First-principles data

Compound & Symmetry & System & Method & Calculated E_gap [eV] & expt. \\
\hline
Mg2La8In & C2/m & (001) surface, 7.6 Å film & HSE06 & 0.00 & - \\
tetragonal Ti₃Sb(101) surface & I4/mcm, No. 140 & 4.6 Å slab & PBEsol & 0.00 & bulk Ti3Sb (Pm-3n): band gap = 0 eV (a metal, no gap) \\
KMnF6 & R-3m & - & HSE06 & 0.00 & - \\
Mn₂Ga₂Si & - & slab cut parallel to the (0001) plane, ~10 Å thick, indexed on the ordered crystal's axes, outermost Ga replaced by Al & HSEsol & 0.00 & - \\